compound & space group & case & method & remark & result & measured \\
\hline
Li$_{3}$NiCoMnO$_{6}$ & C2 & - & r2SCAN+D3 & with HSE06's ε∞ & highest phonon at Γ with LO-TO splitting 712 cm⁻¹ & - \\
orthorhombic strontium hydride & - & - & RPBE & - & energy of formation -0.46 eV/atom & formation enthalpy -42.3 kcal/mol, or -0.611 eV/atom (distorted PbCl2 type) \\
pyrite-type nickel diselenide & - & - & rVV10 & - & lattice constant a 6.031 Å & a = 5.963 Å (penroseite, pyrite type) \\
europium & Im-3m & - & vdW-DF3-opt2 & - & elastic constant C33 21.0 GPa; elastic constant C44 19.6 GPa; elastic constant C66 19.6 GPa & - \\
paraelectric antimony sulfoiodide & Pnma & - & OFR2 & - & elastic constant C33 24.5 GPa; elastic constant C44 18.8 GPa; elastic constant C66 8.3 GPa & - \\
Eu$_{3}$In$_{2}$P$_{4}$ & Pnnm & - & BLYP & - & energy of formation -0.90 eV/atom & - \\
1T-nickel ditelluride & - & - & PBE+U & - & spin moment of Ni 0.95 μB & - \\
B11 TiAg & P4/nmm & - & BEEF-vdW & - & lattice constant a 2.929 Å; lattice constant c 8.319 Å & a = 4.11 Å (tP4) \\
dolomite calcium magnesium carbonate & - & - & HSE06+D3 & - & bulk modulus 101 GPa & bulk modulus 94 GPa (dolomite) \\
Cu2Sb & P4/nmm & - & SCAN & - & lattice constant a 3.969 Å; lattice constant c 6.045 Å & a = 4 Å (tP6) \\
rock-salt BaTe & Fm-3m & - & MS2 & - & volume 43.5 Å³/atom & volume 42.62 Å³/atom (diffraction) \\
antiferroelectric potassium cyanide & - & - & LDA & - & lattice constant a 4.011 Å; lattice constant b 5.853 Å; lattice constant c 5.184 Å & a = 4.192 Å (5 K, neutron powder diffraction, on the paper's own axes) \\
Heusler Rh$_{2}$MnGe & - & - & revTPSS & - & volume 13.4 Å³/atom & - \\
Cr2(SO4)3 & R-3 & - & r2SCAN+D4 & in its own antiferromagnetic order & net moment 0.00 μB/atom & - \\
Mn3Al2Si3O12 & Ia-3d & - & PBE+D3 & D3 may have made this false & isotropic shear modulus 84.6 GPa; isotropic Young's modulus 217 GPa; isotropic Poisson's ratio 0.282; elastic constant C11 284 GPa; elastic constant C12 107 GPa; elastic constant C13 107 GPa & shear modulus 96.3 GPa (Brillouin scattering), Poisson's ratio 0.274 (garnet, single crystal, 298 K, Hill average of single-crystal constants, resonance), C11 309.5 GPa (spessartite, garnet, single crystal, 298 K, 95 mol% spessartite), C12 114 GPa (295 K, Brillouin scattering) \\
cesium tin(IV) iodide & Fm-3m & - & B3LYP & - & volume 52.2 Å³/atom & volume 43.67 Å³/atom (293 K, diffraction) \\
alpha-tellurium dioxide & - & - & revPBE & - & calculated band gap 2.70 eV & band gap 3.58 eV (powder, 295 K, diffuse reflectance) \\
scheelite-type sodium periodate & - & - & PBE+D3 & - & volume 14.2 Å³/atom & volume 14.18 Å³/atom (diffraction) \\
Hf$_{3}$Si$_{2}$ & P4/mbm & - & PET-OMat (a learned potential that was trained on PBE), at its own relaxed structure and not DFT's & - & energy of formation -0.80 eV/atom & - \\
hexagonal iron germanide & - & - & BEEF-vdW, with its ensemble's spread & - & energy of formation -0.05 eV/atom & - \\
Zn2GeO4 & R-3 & on the r2SCAN structure & DD-r2SCANH with spin-orbit coupling & - & calculated band gap 5.67 eV & band gap 4.68 eV \\
rock-salt NaCl & Fm-3m & - & r2SCAN & - & electronic permittivity 2.40 & electronic permittivity 2.25 (cubic) \\
Ba$_{2}$BiInS$_{5}$ & Cmc2$_{1}$ & - & vdW-DF-cx & - & energy of formation -1.36 eV/atom & - \\
Cs$_{2}$CuNbSe$_{4}$ & Fddd & - & optB88-vdW & - & energy of formation -1.05 eV/atom & - \\
RbPSe6 & Pca21 & - & optB86b-vdW & - & energy of formation -0.34 eV/atom & - \\
EuZn$_{2}$P$_{2}$ & P-3m1 & - & rev-vdW-DF2 & - & spin moment of Eu 6.70 μB & - \\
hcp Mg & P63/mmc & - & OFR2 & - & bulk modulus 41 GPa & bulk modulus 35.4 GPa (hcp, polycrystal) \\
LaPO4 & P21/c & - & rev-vdW-DF2 & - & lattice constant a 6.511 Å; lattice constant b 7.091 Å; lattice constant c 8.296 Å; cell angle β 126.49 degrees & a = 6.839, b = 7.075, c = 6.508 Å (monazite, P21/n setting, powder XRD, on the paper's own axes) \\
Y3Sc2Al3O12 & Ia-3d & - & r2SCAN+D4 & - & lattice constant a 12.303 Å & a = 12.324 Å \\
InVO4 & Cmcm & - & HSE06+D3 & - & elastic constant C33 160 GPa; elastic constant C44 51.7 GPa; elastic constant C66 37.9 GPa & - \\
Na$_{2}$ZnGe$_{2}$Se$_{6}$ & I4/mcm & - & HSE06 & - & volume 27.1 Å³/atom & volume 25.62 Å³/atom (293 K, diffraction) \\
calcite-type gallium borate & - & - & vdW-DF-cx & - & energy of formation -2.22 eV/atom & - \\